Calculated properties

Task: estimate the PBEsol result for GaVO4 [I41/a] (remark: without LO-TO splitting).
Answer: highest zone-center phonon frequency 842 cm⁻¹

When CuPt7 (Fm-3m) at ambient pressure is measured, the volume is 14.77 Å³/atom (diffraction).
Q: What does GFN1-xTB (tight binding) give for CuPt₇ [Fm3̄m] (at 5 GPa)?
A: The volume is 16.3 Å³ per atom.

Q: What does r2SCAN give for Sn₂Ag₈Sb [C2/m]?
A: The volume is 20.6 Å³ per atom.

Task: estimate the PBEsol result for Ga₂ZnO₄ spinel (+0.5% biaxial strain in the (001) plane).
Answer: volume 10.4 Å³ per atom

Task: estimate the PET-OMAD-S (machine-learned potential) result for Sc₂Sr₃O₆ [I4/mmm].
Answer: volume 14.7 Å³ per atom

In experiments on GaAgTe2 (I-42d), the volume is 29.51 Å³/atom (diffraction).
Q: What does PBEsol give for GaAgTe₂ [F4̄3m]?
A: The volume is 30.4 Å³ per atom.

Task: estimate the HSE06 result for RuTi₂Si₂ [P4/mbm].
Answer: density of states within about 0.2 eV of the Fermi level 0.317 states/eV per atom

Q: What does r2SCAN give for Al₅GaIr₆ [Cmmm] (on the lattice of Co6GaAl5)?
A: The density of states within about 0.4 eV of the Fermi level is 0.206 states/eV per atom.

Task: estimate the HSE06 result for Pt4NiCd [P4/mmm] (remark: doubtful: it includes the strain energy of another functional's geometry).
Answer: formation energy -0.28 eV per atom

Task: estimate the r2SCAN result for Cd₅Ni₂Zr [I4/mmm].
Answer: density of states within about 0.2 eV of the Fermi level 0.496 states/eV per atom

Task: estimate the AK13 result for Al₄In₃As₄P₃ [R3m].
Answer: calculated band gap 1.75 eV

Task: estimate the MACE-MPA-0 (machine-learned potential) result for Hf₂BiKO₆ [R3].
Answer: volume 14.4 Å³ per atom

Q: What does PBEsol give for MgSbTe2I [C2/m]?
A: The hole mass (harmonic mean over directions) is 0.454 m_e.

Q: What does MACE-MPA-0 (machine-learned potential) give for Sn₃CuAgAu₇ [Imm2] (-2.4% uniaxial strain along [010])?
A: The energy relative to the unstrained cell is 0.898 meV/atom and the uniaxial stress, positive in tension is -0.605 GPa.

Q: What does OFR2 give for WAs [Pnma] (+3% biaxial strain in the (001) plane)?
A: The density of states within about 0.2 eV of the Fermi level is 0.446 states/eV per atom.

Task: estimate the MS0 result for GaRu₂V [P4₂/mmc] (remark: doubtful).
Answer: density of states within about 0.4 eV of the Fermi level 0.310 states/eV per atom

Q: What does PBEsol give for SiTe₂ [I4/mcm] (at 4.5 GPa)?
A: The density of states within about 0.2 eV of the Fermi level is 0.548 states/eV per atom.

When InKP2S7 (C2) is measured, the volume is 24.74 Å³/atom (diffraction).
Task: estimate the LDA result for InKP₂S₇ [C2].
Answer: volume 23.2 Å³ per atom

Task: estimate the MACE-MPA-0 (machine-learned potential) result for Al₃CuCo₃Ir [P4mm].
Answer: lowest optical phonon at the zone centre (negative if imaginary) 85.16 cm⁻¹

Task: estimate the MACE-MPA-0 (machine-learned potential) result for GdVO4 [I41/amd] (+1.5% uniaxial strain along [110], other dimensions held).
Answer: energy relative to the unstrained cell 1.366 meV/atom and uniaxial stress, positive in tension 2.005 GPa

Task: estimate the PBEsol+DMFT result for B20-type MnGe (+1.5% uniaxial strain along [001]).
Answer: largest lasting moment of a d shell in the paramagnet 1.330 μB, largest instantaneous moment of a d shell 2.321 μB and mass enhancement of the quasiparticles 2.850

Q: What does r2SCAN+D3(BJ) give for As2S3 [P-1] (+1.5% uniaxial strain along [010]) (remark: doubtful)?
A: The mean electron effective mass is 0.93 electron masses.

Q: What does HSE06 give for ordered Mg₀.₅Zn₀.₅Na₂SiSe₄ [Amm2] (at 1 GPa)?
A: The mean electron effective mass is 0.23 electron masses.

Task: estimate the MACE-MPA-0 (machine-learned potential) result for AlBaBr₆ [Fm3̄m].
Answer: formation energy -1.37 eV per atom